Calculated properties

hexagonal boron nitride, -3% axial strain along [1-100] at fixed cross-section | LDA | energy relative to the unstrained cell: 24.17 meV/atom | uniaxial stress, positive in tension: -29.71 GPa
tetragonal perovskite barium titanium oxide, (100) plane strained biaxially by +1.6% | PBE+U (remark: without LO-TO splitting) | highest zone-center phonon frequency: 466 cm-1; vs experiment: unstrained BaTiO3 (P4mm): highest zone-centre phonon 519 cm⁻¹ (polycrystal, Raman)
NbAl5 (R-3c) | PET-OMat-S (machine-learned potential) | lowest optical phonon at the zone centre (negative if imaginary): 144.1 cm⁻¹
Sr2GaSbO6 (P4/mmm, No. 123) | optB88-vdW | calculated smallest direct gap: 1.000 eV
Ga7P4Sb3 (Cm) | PET-MAD-S 1.6 (machine-learned potential) | shear modulus (Hill average): 40.49 GPa | Young's modulus (Hill average): 99.94 GPa | Poisson's ratio (Hill average): 0.234 | Vickers hardness (empirical estimate): 6.114 GPa | longitudinal speed of sound in a polycrystal: 4.871 km/s | transverse speed of sound in a polycrystal: 2.870 km/s
NiAg (R-3m, No. 166), at 1.5 GPa | PET-OMat-S (machine-learned potential) (remark: without LO-TO splitting) | highest zone-center phonon frequency: 242 cm-1
MgCu2-type BaPd2, +2.4% biaxial strain in (001), no Poisson relaxation | r²SCAN | energy relative to the unstrained cell: 11.98 meV/atom | mean in-plane stress, positive in tension: 3.660 GPa
Ba2LaTaO6 (C2/m, No. 12), (001) plane strained biaxially by -1% | PET-OMAD-S (machine-learned potential) | volume: 16.0 Å³/atom
CuAu-I-type platinum manganese | PBE | density: 14.21 g/cm³ | mean distance to the nearest neighbour: 2.719 Å | lattice constant a: 2.800 Å | lattice constant c: 3.728 Å | mean distance from the Pt site to its 12 nearest neighbours: 2.746 Å; vs experiment: a = 2.83, c = 3.66 Å (diffraction)
SrIn2 (P63/mmc), +2% uniaxial strain along [1-100] | PW91 | calculated band gap: 0.00 eV
LuAgZnP2 (P3m1, No. 156), +1% strain applied along the [0001] axis | PBEsol | volume: 18.2 Å³/atom
Mo3RuNi2Si3 (P3m1), +1% biaxial strain in the (0001) plane | PBE | energy relative to the unstrained cell: 2.860 meV/atom | mean in-plane stress, positive in tension: 3.200 GPa
YFe6Ga6 (Immm, No. 71), lattice parameters set to HfFe6Ga6 values | LDA | density of states within about 0.4 eV of the Fermi level: 0.687 states/eV per atom | spin polarisation near the Fermi level: -22.21 % | largest spin moment on one atom: 1.571 μB; vs experiment: unstrained YFe6Ga6 (alloy, I4/mmm): ordered moment 1.68 μB (for Fe, 15 K, neutron powder diffraction)
Ca2MgZn3O6 (R3, No. 146), -3% biaxial strain in (0001), no Poisson relaxation | PBE | mean distance to the nearest neighbour: 1.991 Å | shortest distance from Ca to its first shell of neighbours: 2.143 Å | longest distance from Ca to its first shell of neighbours: 2.451 Å
BaNiF4 (barium nickel tetrafluoride) (Cmc21, No. 36), +1.5% strain applied along the [100] axis | PBEsol | volume: 14.3 Å³/atom; vs experiment: unstrained BaNiF4 (Cmc21): volume 14.59 Å³/atom (296 K, diffraction)
Au3CuSn4 (P2/m, No. 10), -1% strain applied along the [001] axis | r²SCAN | longest distance from Sn to its first shell of neighbours: 2.973 Å | mean transverse strain: 0.365 %
brookite titania (Pbca, No. 61), (001) plane strained biaxially by +1% | GFN1-xTB (tight binding) | hole mass (harmonic mean over directions): 4.247 m_e | energy relative to the unstrained cell: 1.664 meV/atom | mean in-plane stress, positive in tension: 2.683 GPa; vs experiment: unstrained TiO2 (anatase, I41/amd): hole mass 0.8 m_e
MgO (magnesia), sheet | PBE | ionization energy: 4.92 eV
B2 MgSc (Pm-3m), started as CsCl type | r²SCAN | density of states within about 0.4 eV of the Fermi level: 0.975 states/eV per atom
GaAlO3 (R3m), +0.8% biaxial strain in the (11-20) plane | PBE | hole mass (harmonic mean over directions): 0.786 m_e | energy relative to the unstrained cell: 1.277 meV/atom | mean in-plane stress, positive in tension: 2.583 GPa
La2RuCuSb4 (P-4m2, No. 115), (100) plane strained biaxially by -1% | PBE | net magnetic moment: 0.04 μB/atom
Tl2NiZrTe4 (I-42m, No. 121) | PBEsol | density: 7.776 g/cm³ | mean distance to the nearest neighbour: 2.740 Å | lattice constant a: 8.306 Å | lattice constant c: 6.619 Å | mean distance from the Zr site to its 4 nearest neighbours: 2.751 Å
MnRuCo2Pb2 (P-3m1, No. 164), +1.5% axial strain along [1-100] at fixed cross-section | PBE | mean distance to the nearest neighbour: 2.686 Å | shortest distance from Pb to its first shell of neighbours: 2.645 Å | longest distance from Pb to its first shell of neighbours: 3.078 Å
GaB4N5 (R3m) | r²SCAN | volume: 6.9 Å³/atom
NaSi2N3 (Cmc21, No. 36), -0.8% strain applied along the [010] axis | GW (G0W0 from PBE) | calculated smallest direct gap: 6.168 eV
Sr2AlNbO6 (strontium aluminum niobate) (P4/mmm, No. 123) | LDA | formation energy: -3.41 eV/atom
Ta3PtSi4 (Pm, No. 6), (001) plane strained biaxially by +2% | r²SCAN | density of states within about 0.2 eV of the Fermi level: 0.460 states/eV per atom | energy relative to the unstrained cell: 6.436 meV/atom | mean in-plane stress, positive in tension: 3.615 GPa
Sn3Ge4Si3 (Cm), +3% biaxial strain in the (11-20) plane | GFN1-xTB (tight binding) | volume: 26.5 Å³/atom
ordered SnS0.6Se1.4 (Cm, No. 8), sheared by +4.5% between the [010] and [100] axes | HSE06@PBE | calculated band gap: 1.06 eV
Al3B5As8 (Pm, No. 6) | rev-vdW-DF2 | density of states within about 0.4 eV of the Fermi level: 0.203 states/eV per atom
Sc2GaN3 (I4/mmm, No. 139) | PET-OMat-S (machine-learned potential) | shear modulus (Hill average): 129.9 GPa | Young's modulus (Hill average): 316.9 GPa | elastic constant C11: 375.2 GPa | elastic constant C12: 49.96 GPa | elastic constant C13: 131.4 GPa | elastic constant C33: 322.7 GPa
ordered AlSe0.5S0.5 (Pmn21, No. 31) | PBE | formation energy: -0.74 eV/atom